Calculated properties

compound  space group  functional  result  experimental value
Ca2PbMoO6  P21  r2SCAN meta-GGA  formation enthalpy -2.49 eV/atom  -
NdBr3  Cmcm  Boltzmann equation in r2SCAN+rVV10  κl,avg (300 K, phonon BTE, r2SCAN) 2.06 W m⁻¹ K⁻¹; κ_lat along the lowest-conductivity axis (T = 300 K, BTE, r²SCAN) 0.67 W m⁻¹ K⁻¹; off-diagonal fraction κOD/κL at 300 K (BTE, r2SCAN) 5 %; mean fractional phonon linewidth ⟨Γ/ω⟩ at T = 300 K from vdW-corrected r²SCAN 2.3 %; maximum-to-minimum directional phonon thermal conductivity ratio at 300 K from vdW-corrected r²SCAN 4.6  -
baddeleyite titanium(IV) oxide  -  r2SCAN, harmonic  frequency of the lowest-lying optic mode at the Brillouin-zone centre (r²SCAN, imaginary taken as negative) 133 cm⁻¹; highest Γ-point phonon frequency without LO-TO splitting (r2SCAN) 795 cm⁻¹; r2SCAN minimum phonon frequency ω_min over cell-doubling modes (< 0 if imaginary) 108 cm⁻¹; r2SCAN most negative phonon frequency (0 if no imaginary modes) 0 cm⁻¹; maximum phonon wavenumber at the r2SCAN level 848 cm⁻¹; mean vibrational frequency from the r²SCAN functional 417 cm⁻¹  TiO2 (P42/mnm): highest zone-centre phonon = 828 cm⁻¹ (300 K, polarised Raman)
orthorhombic DyPtGa  Pnma  PBEsol, quasi-harmonic to first order  PBEsol coefficient of linear thermal expansion (CLTE) at 300 K, averaged over the three axes 11.3 10⁻⁶/K; PBEsol mean coefficient of linear thermal expansion (CLTE) between 300 and 1000 K 11.7 10⁻⁶/K; average Grüneisen parameter at 300 K (PBEsol) 1.95; thermal pressure coefficient αK_T at 300 K (PBEsol) 4.21 MPa/K  -